r²SCAN+rVV10 gives BaSn2S3 in P21/m a volume of 26.9 Å³ per atom. Experimentally, it has a volume of 26.70 Å³/atom (diffraction).
r²SCAN+D4 predicts that Bi2SeS2 in R3m has a volume of 27.3 Å³ per atom.
r²SCAN+rVV10 predicts that Ga2AlN3 in Imm2 has a volume of 11.0 Å³ per atom.
PBE0 predicts that Ca12RuV7O32 in P1 has a volume of 13.2 Å³ per atom.
r²SCAN gives Ba3La2(CO3)5F2 in C2/m a volume of 13.4 Å³ per atom. Experiment gives it a volume of 13.46 Å³/atom (diffraction).
r²SCAN+U predicts that barium nickel tantalate (Ba3NiTa2O9) in P-3m1 has a volume of 13.6 Å³ per atom. Measurements on it find a volume of 13.53 Å³/atom (diffraction).
HSE06 gives CaIn2P2 in P6_3/mmc a volume of 24.8 Å³ per atom. In experiments on it, the volume is 24.39 Å³/atom (90 K, diffraction).
r²SCAN predicts that VFeAs2 in Pbcn has a volume of 15.2 Å³ per atom.
r²SCAN gives MgAl2Se2S2 in R-3m a volume of 23.1 Å³ per atom.
GGA-PBEsol predicts that LaIr2Si2 in I4/mmm has a volume of 17.2 Å³ per atom. Measurements on it find a volume of 17.18 Å³/atom (diffraction).
r²SCAN gives Ti4WIr3 in Im-3m a volume of 15.0 Å³ per atom.
r²SCAN predicts that Ca2LaIr in Pnma has a volume of 30.8 Å³ per atom.
r²SCAN gives bismuth scandate (BiScO3) in C2/c a volume of 13.8 Å³ per atom. In experiments on BiScO3 (C2), the volume is 13.73 Å³/atom (diffraction).
HSE06+D3 predicts that ScGa35Se36 in P3m1 has a volume of 23.8 Å³ per atom.
r²SCAN+rVV10 gives ZrGeTe3 in Pnma a volume of 31.9 Å³ per atom.
r²SCAN+rVV10 predicts that Ca3YTe4 in R-3m has a volume of 30.9 Å³ per atom.
r²SCAN+rVV10 predicts that Ca2Zn5Ge in Cmcm has a volume of 18.9 Å³ per atom.
r²SCAN predicts that ZrNb in P4/nmm has a volume of 20.6 Å³ per atom.
r²SCAN+rVV10 predicts that In15WSe16S8 in P1 has a volume of 32.3 Å³ per atom.
r²SCAN predicts that Cs3OCl in Pnma has a volume of 34.7 Å³ per atom. Experiment gives Cs3OCl (Pnma) a volume of 34.30 Å³/atom (diffraction).
r²SCAN gives LaNi2SnSb in P4/nmm a volume of 20.1 Å³ per atom.
r²SCAN+rVV10 predicts that La4AsTe7 in P-4m2 has a volume of 30.9 Å³ per atom.
HSE06 predicts that Bi2CuFeO6 in R3 has a volume of 12.1 Å³ per atom.
r²SCAN predicts that Y(CO3)2 in I-42d has a volume of 11.5 Å³ per atom.